Calculations on Cs2HgI4 (I4/mmm) with r2SCAN yield a formation energy from the elements of -1.2 eV per atom.
Calculations on Be7N6Si (Cm, #8) with r2SCAN (remark: without LO-TO splitting) yield an ω_max(Γ) of 1117 cm^-1.
With r²SCAN, from the Fermi surface, we obtain for N4ScZr3 (Pm-3m, #221) an average unscreened plasma frequency of 7.64 eV.
Calculations on Al2C2Mg (P63/mmc, #194) with r2SCAN yield an atomic volume of 12 Å³/atom. Experiment gives Al2C2Mg (P-3m1) a volume of 11.49 Å³/atom (298 K, diffraction).
Calculations on AuCl4Ga (Cmcm, #63) with r²SCAN+rVV10 yield a net magnetization of 0.0 μB/atom.
With PBEsol, we obtain for N2Ti3Zn (P-3m1, #164) a line resistivity at 8 nm linewidth and 300 K (square cross-section) of 57.5 micro-ohm cm and a phonon-limited resistivity–density product at 300 K of 206.0 μΩ cm g/cm³.
Calculations on H4RhTi3 (P4/mmm, #123) with r2SCAN yield a net magnetization of 0.0 μB/atom.
With r2SCAN, we obtain for CdSSe2Si (P42/mnm, #136) a crystal density of 3.83 g cm⁻³, an energy above the convex hull of competing phases of 22 meV atom⁻¹ and a cohesive energy of the solid of 3.42 eV per atom.
With PBEsol, we obtain for Tm2NiPd3Pb2 (Pn-3m) a formation energy from the elements of -0.6 eV per atom.
Calculations on O3RhSm (Pnma, #62) with HSE06 (remark: 4f levels left out) yield a calculated band-gap energy of 2.4 eV.
With r2SCAN, we obtain for Lu(BF4)F2 (Pbca) an atomic volume of 13 Å³/atom.
Calculations on KScTe2 (R-3m, #166) with derived from a calculation of effective masses (r²SCAN on HSE06's structure, without spin-orbit coupling) yield an electron Fermi surface complexity factor of 5.0.